Computed values

PW91 predicts that a sheet of CdI2 (-2% biaxial strain in its plane) has an electron affinity of 3.94 eV.
MACE-MPA-0 (machine-learned potential) gives TiTaNb₂Co₈ (R3m, #160) (biaxial ε_∥ = -1.5%, (0001) plane) an energy relative to the unstrained cell of 6.083 meV/atom and a mean in-plane stress, positive in tension of -5.257 GPa.
PBE gives ordered Cd₀.₅Zn₀.₅S (Cm, #8) ([100], [010] shear strain component = +3.6%) a calculated band gap of 1.52 eV.
PBEsol+D3 predicts that ordered In₀.₅Al₀.₅Bi (Pmmm, #47) ([001], [100] shear strain component = +5.4%) has a density of states within about 0.2 eV of the Fermi level of 0.457 states/eV per atom and a mean Fermi velocity of 9.486 10⁵ m/s.
PBE predicts that HfWTi₃C₅ (R3m, #160) (biaxial ε_∥ = -0.5%, (0001) plane) has a volume of 10.6 Å³ per atom.
rev-vdW-DF2 predicts that ReNbTe₄ (P3m1, #156) (under 6 GPa pressure) has a lattice constant a of 3.479 Å, a lattice constant c of 13.15 Å, a density of 9.512 g/cm³, a mean distance to the nearest neighbour of 2.731 Å, a shortest distance from Nb to its first shell of neighbours of 2.759 Å and a longest distance from Nb to its first shell of neighbours of 2.764 Å.
PBE predicts that ordered Sn₀.₂₅Ge₀.₇₅ (P4̄m2, #115) (Pmm2-type ordering) has a volume of 26.9 Å³ per atom.
AM05 predicts that Sr₂ZrHfO₆ (P4/mmm, #123) has a volume of 14.0 Å³ per atom.
PBE+D3(BJ) gives ZnGeN2 (P-6m2) a calculated band gap of 0.00 eV. In the lab, ZnGeN2 (Pna21) shows a band gap of 3.4 eV (direct).
PW91 gives In2CeAs2 (P-3m1) a magnetic moment of 0.00 μB per atom.
SevenNet-l3i5 (machine-learned potential) predicts that L11 NiCu (R3̄m, #166) has a volume of 11.2 Å³ per atom.
PBEsol gives LaCaAlTiO₆ (F4̄3m, #216) a Poisson's ratio (Hill average) of 0.248, a longitudinal speed of sound in a polycrystal of 8.213 km/s, a transverse speed of sound in a polycrystal of 4.753 km/s and an elastic Debye temperature of 706.6 K.
GFN1-xTB (tight binding) predicts that β-Si₃N₄ (biaxial ε_∥ = +2%, (0001) plane) has a calculated band gap of 4.39 eV. Experiment gives unstrained Si3N4 (amorphous) a band gap of 5.0 eV (298 K).
LDA predicts that ordered Ge₀.₉Si₀.₁ (R3m, #160) (uniaxial strain ∥ [112̄0]: -2%) has a lattice constant a of 3.953 Å, a lattice constant c of 48.54 Å, a density of 5.237 g/cm³, a mean distance to the nearest neighbour of 2.401 Å, a shortest distance from Si to its first shell of neighbours of 2.380 Å and a longest distance from Si to its first shell of neighbours of 2.407 Å.
PBE predicts that Ti₇Nb₂ (P6̄m2, #187) (uniaxial strain ∥ [0001]: +0.8%) has a density of states within about 0.2 eV of the Fermi level of 1.306 states/eV per atom, an energy relative to the unstrained cell of 0.381 meV/atom and a uniaxial stress, positive in tension of 1.571 GPa.
PBEsol predicts that CoIn3 (P42/mnm) (+1.5% biaxial strain in the (001) plane, other dimensions held) has a density of states within about 0.4 eV of the Fermi level of 0.464 states/eV per atom, an energy relative to the unstrained cell of 5.650 meV/atom and a mean in-plane stress, positive in tension of 2.907 GPa.
PBE predicts that ZrSSe (P3m1, #156) (uniaxial strain ∥ [112̄0]: +2.4%) has a calculated band gap of 0.42 eV. In experiments on unstrained ZrSSe (alloy, P-3m1), the band gap is 1.32 eV (optical absorption).
B3LYP gives YScGaN3 (P3m1) a calculated band gap of 2.30 eV.
LDA gives WTa3N4 (P-3m1) a calculated band gap of 0.00 eV.
PBE gives Ge₂ZrTiO₈ (P2, #3) a volume of 12.0 Å³ per atom.
AM05 gives PbSi₅Ge₆ (P3m1, #156) a volume of 23.0 Å³ per atom.
revPBE+D3(BJ) predicts that GaS (P6̄m2, #187) (biaxial ε_∥ = +3%, (0001) plane) has a calculated band gap of 0.92 eV. When unstrained GaS (P63/mmc) is measured, the band gap is 2.53 eV.
LDA gives TiNbW₂S₄Se₄ (P6̄m2, #187) a density of states within about 0.4 eV of the Fermi level of 0.433 states/eV per atom.
PBEsol gives high quartz (SiO₂) (biaxial ε_∥ = +1.2%, (101̄0) plane) a lattice constant c of 5.655 Å, a density of 2.346 g/cm³, a mean distance to the nearest neighbour of 1.629 Å, a shortest distance from Si to its first shell of neighbours of 1.628 Å, a longest distance from Si to its first shell of neighbours of 1.633 Å and a strain normal to the (10-10) plane of -1.272 %. Experiment gives unstrained SiO2 (high quartz (hexagonal, called α in source), P6222) a density of 2.533 g/cm³ (high-temperature form). Experiment gives unstrained SiO2 (β-quartz, P6222) a = 5, c = 5.5 Å.